[HSE06] potassium trivanadate (space group Pc, #7): calculated minimum direct band gap = 3.61 eV [expt.: KV3O8 (P21/m): smallest direct gap 2.23 eV (powder, diffuse reflectance)]